1. orthorhombic ordered Cd<sub>0.25</sub>Hg<sub>0.75</sub>Se (space group Pmn2<sub>1</sub>, no. 31), P substituting for Se (site 1 of 3), 1/16 substitution: HSE calculated widest gap near the Fermi level 0.264 eV, calculated gap between filled and empty levels 0.000 eV
2. Hf5CuZn4 (space group P4/mmm): HSE calculated band gap 0.00 eV
3. cubic AuInSn (space group F-43m, no. 216), neutral In antisite on the Au site, 24 atoms/cell: r²SCAN mean outward shift of the defect site's first shell of neighbours 0.099 Å, largest shift of a host atom 0.109 Å
4. tetragonal Sc<sub>4</sub>SiGeO<sub>10</sub> (space group I-4m2, no. 119): GGA-PBEsol volume 12.7 Å³/atom
5. tetragonal Pb<sub>3</sub>Sn<sub>2</sub>SeTe<sub>4</sub> (space group I4/mmm, no. 139): GGA-PBEsol formation energy -0.36 eV/atom
6. tetragonal LaBi<sub>2</sub>O<sub>4</sub>I (space group P4/mmm, no. 123), Sn substituting for Bi, 1/8 substitution: r²SCAN calculated widest gap near the Fermi level 0.724 eV, calculated gap between filled and empty levels 0.000 eV
7. monoclinic CsMgInAs<sub>2</sub> (space group C2/m, no. 12), (010) slab, thickness t = 4.4 Å: PET-MAD-S 1.6 (machine-learned potential) surface energy 0.45 J/m2
8. tetragonal SrGa<sub>2</sub>Al<sub>6</sub> (space group P4/mmm, no. 123), neutral Al antisite on the Ga site, 36 atoms/cell: WC density of states within about 0.4 eV of the Fermi level 0.415 states/eV per atom
9. monoclinic NbTi<sub>5</sub>C<sub>6</sub> (space group P2/m, no. 10): r²SCAN density of states within about 0.4 eV of the Fermi level 0.198 states/eV per atom
10. hexagonal YAlCO (space group P6<sub>3</sub>mc, no. 186), N substituting for C, 1/8 substitution: rev-vdW-DF2 (remark: doubtful: it includes the strain energy of another functional's geometry) substitution energy -1.38 eV
11. SrCa2Ga2 (space group I4/mmm), (100) surface, 7.3 Å film: vdW-DF work function 1.82 eV
12. Y2TeSe2 (space group C2/m): GLLB-SC calculated band gap 1.71 eV
13. GaAl4As3Sb2 (space group I-4m2), (100) surface, 8.3 Å film: GGA-PBEsol electron affinity 4.23 eV
14. monoclinic Sc<sub>3</sub>AsTe<sub>2</sub> (space group C2/c, no. 15), (010) slab, thickness t = 12.0 Å: r²SCAN density of states within about 0.2 eV of the Fermi level 0.684 states/eV per atom
15. tetragonal MgY<sub>2</sub>Au (space group P4/mmm, no. 123), (110) slab, thickness t = 5.2 Å: GGA-PBEsol surface energy 1.11 J/m2
16. orthorhombic ScHfAg (space group Pnma, no. 62), (100) slab, thickness t = 9.5 Å: WC density of states within about 0.2 eV of the Fermi level 1.184 states/eV per atom
17. tetragonal ordered Mg<sub>0.8</sub>Zn<sub>0.2</sub>In (space group P4/mmm, no. 123): r²SCAN density of states within about 0.2 eV of the Fermi level 0.333 states/eV per atom
18. monoclinic PbSnO<sub>3</sub> (space group C2/m, no. 12): HSE calculated smallest direct gap 3.197 eV [experiment: PbSnO3 (Fd-3m): band gap 2.8 eV (powder, UV-vis diffuse reflectance)]
19. monoclinic FeTa<sub>2</sub>O<sub>6</sub> (space group C2/m, no. 12), (010) slab, thickness t = 7.5 Å: r2SCAN+rVV10 (remark: doubtful: it includes the strain energy of another functional's geometry) surface energy 1.20 J/m2
20. trigonal Ga<sub>3</sub>B<sub>15</sub>P<sub>16</sub>O<sub>2</sub> (space group P3, no. 143), large pair separation: GFN1-xTB (tight binding) density of states within about 0.4 eV of the Fermi level 0.101 states/eV per atom
21. monoclinic Ca<sub>5</sub>Pd<sub>2</sub> (space group C2/c, no. 15), (001) slab, thickness t = 11.3 Å: PET-OMAD-S (machine-learned potential) surface energy 0.70 J/m2
22. monoclinic Ga<sub>3</sub>Al<sub>5</sub>N<sub>4</sub>P<sub>4</sub> (space group Pm, no. 6), Hg substituting for Ga (next to 3 N and 1 P), 1/6 substitution: MACE-MPA-0 (machine-learned potential) substitution energy 1.59 eV
23. TcCl3 (space group C2/m), sheet, 1 layer: HSE06+D3(BJ) (remark: doubtful) calculated band gap 0.96 eV
24. cubic CuGaCr<sub>4</sub>S<sub>8</sub> (space group F-43m, no. 216), neutral Cu antisite on the S site (next to 3 Cr and 1 Cu), 28 atoms/cell: HSE03 (remark: not the ground state; doubtful: the moment doesn't fit the electron count, so bands are partly filled on this k-mesh) calculated widest gap near the Fermi level 0.784 eV, calculated gap between filled and empty levels 0.000 eV, net spin moment of the cell 24.5 μB, largest spin moment on one atom 3.258 μB